Simulation summary

WZ AlAs was studied in PBE, where its ε(0) equals 11.5. As measured, AlAs (F-43m) has a static permittivity of 10.06 (300 K, derived from the measured refractive index).
Y$_2$LuO$_4$Cl in P4/mmm (9 GPa) was studied in HSE06@PBE, where its calculated minimum direct energy gap equals 3.384 eV.
CaCd$_2$AsBi in P3m1 was studied in PW91 (remark: doubtful: it includes the strain energy of another functional's geometry), where its formation enthalpy equals -0.43 eV atom⁻¹.
rock salt BiLa was studied in PBE, where its calculated energy band gap equals 0.00 eV. Measurements on it find a band gap of 0 eV (NaCl type, a metal, no gap).
GeSi2N4 in P21/m (+2% biaxial strain in the (001) plane) was studied in GFN1-xTB (tight binding), where its atomic volume equals 12.1 Å3/atom.
Within PBE, ZnAuMn$_2$ in P4/mmm (uniaxial strain ∥ [110]: +2.25%) (remark: not the ground state) is found to have a magnetic moment per atom of 1.89 μB per atom.
brownmillerite In$_2$Sr$_2$O$_5$ in Ima2 (uniaxial strain ∥ [001]: -3%) was studied in SevenNet-l3i5 (machine-learned potential), where its E(ε) − E(0) equals 5.489 meV/atom and its longitudinal stress in uniaxial tension (+) or compression (−) equals -3.562 GPa.
Co$_9$PtFeMn in P3m1 (+2% isotropic strain within the (0001) plane) was studied in SevenNet-0 (machine-learned potential), where its E(ε) − E(0) equals 8.634 meV/atom and its mean biaxial stress (tension positive) equals 5.936 GPa.
Within r²SCAN, ZnHg$_3$S$_3$Se in Pm (remark: doubtful) is found to have a formation enthalpy of -0.37 eV atom⁻¹.
Hg4S2TeSe in P-4m2 (+2.4% biaxial strain in the (110) plane) was studied in PBEsol, where its out-of-plane strain normal to (110) equals -3.641 %.
olivine-type FeLiAsO$_4$ was studied in MACE-MPA-0 (machine-learned potential) (remark: without LO-TO splitting), where its top zone-centre optical mode equals 802 cm-1.
CdMn$_5$Te in P4/mmm was studied in MACE-MPA-0 (machine-learned potential), where its elastic constant C$_{44}$ equals 47.16 GPa and its highest zone-center phonon frequency of the computed cell equals 203.4 cm-1.
Al$_3$P$_2$As in I$\bar{4}$m2 was studied in PBE (remark: doubtful), where its CBM effective mass equals 0.33 m_e.
ZrFe6Si6 in Cmmm (+2.25% uniaxial strain along [1-100]) was studied in PBE (remark: doubtful), where its distance from iron to the furthest atom in its first coordination sphere equals 2.594 angstrom and its mean ε$_{trans}$ equals -0.535 %.
Within LDA, La2RuCoO6 in Fm-3m is found to have a volumetric mass density of 7.872 g/cm³, an average nearest-neighbor distance of 2.057 angstrom, an a of 7.665 angstrom and an average Co-site bond length (6 nearest neighbors) of 1.886 angstrom.
InAlAsSb in R3m was studied in PBE+D3(BJ) (remark: without LO-TO splitting), where its top zone-centre optical mode equals 353 cm-1.
Within PBEsol, GaAgO$_2$ in R3m is found to have an atomic volume of 13.2 Å3/atom. As measured, GaAgO2 (Pna21) has a volume of 13.59 Å³/atom (293 K, diffraction).
Within PBEsol, NbLa$_3$O$_7$ in Cmcm (-3.6% isotropic strain within the (001) plane) is found to have an atomic volume of 14.0 Å3/atom. In experiments on unstrained NbLa3O7 (Cmcm), the volume is 15.01 Å³/atom (diffraction).
Within PBEsol, Mn$_2$CdMgO$_4$ in Pm is found to have a formation enthalpy of -1.54 eV atom⁻¹.
cubic perovskite HfCaO$_3$ in Pm$\bar{3}$m (12 GPa) was studied in HSE06@PBE, where its calculated energy band gap equals 5.67 eV.
Within r²SCAN, VTiCN in Cm is found to have an average V-site bond length (6 nearest neighbors) of 2.086 angstrom.
Within PBEsol, ordered Li$_{0.5}$Na$_{0.5}$O in P4/mmm is found to have a volumetric mass density of 2.356 g/cm³, an average nearest-neighbor distance of 2.217 angstrom, an a of 3.138 angstrom, a unit-cell parameter c of 4.433 angstrom and an average Li-site bond length (6 nearest neighbors) of 2.218 angstrom.
Within PET-OMat-S (machine-learned potential), La$_2$O$_2$Se in P$\bar{3}$m1 (-2% isotropic strain within the (0001) plane) is found to have a lowest q = 0 optical phonon frequency ν$_{opt}$ (minus sign if imaginary) of 99.11 cm-1.
AgCu$_3$Cl$_4$ in P$\bar{4}$3m was studied in PET-OMAD-S+D3(BJ) (machine-learned potential), where its formation enthalpy equals -0.36 eV atom⁻¹.
CuFe5Pt2 in Cmmm was studied in PBEsol, where its density of states within about 0.2 eV of the Fermi energy equals 0.836 states/eV per atom, its spin polarization around the Fermi energy equals -57.25 % and its largest single-site spin moment (m$_{max}$) equals 2.817 Bohr magnetons.
Within PBE, PtPd$_2$Cs$_2$S$_4$ in Fmmm is found to have an atomic volume of 28.8 Å3/atom.
Within PBEsol, α-NaH$_2$N in Fddd (uniaxial strain ∥ [001]: +3%) is found to have an atomic volume of 11.3 Å3/atom. In experiments on unstrained NaH2N (Fddd), the volume is 11.79 Å³/atom (diffraction).
ordered Cd$_{0.5}$Hg$_{0.5}$S in P3m1 (ordered, space group P3m1, 50% unlike pairs) was studied in PBEsol, where its ΔE relative to the P3m1 ordered structure (33% unlike pairs) equals 0.416 meV/atom.
Within PBEsol, Sb$_2$CS in R3m is found to have an atomic volume of 20.2 Å3/atom.
Hf$_2$CaSrO$_6$ in I$\bar{4}$2m (-1.2% isotropic strain within the (001) plane) was studied in LDA (remark: doubtful), where its hole effective mass m$_h$* harmonically averaged over directions equals 0.802 m_e.
Pb2ZrSnO6 in I4mm was studied in TPSS (remark: doubtful: it includes the strain energy of another functional's geometry), where its formation enthalpy equals -2.06 eV atom⁻¹.
ordered MoSe$_{1.5}$Te$_{0.5}$ in P3m1 (uniaxial strain ∥ [11$\bar{2}$0]: -2.4%) was studied in r²SCAN, where its calculated minimum direct energy gap equals 1.281 eV. Measurements on MoSe1.5Te0.5 (alloy, P63/mmc) find an optical gap of 1.42 eV (1 layer, photoluminescence peak).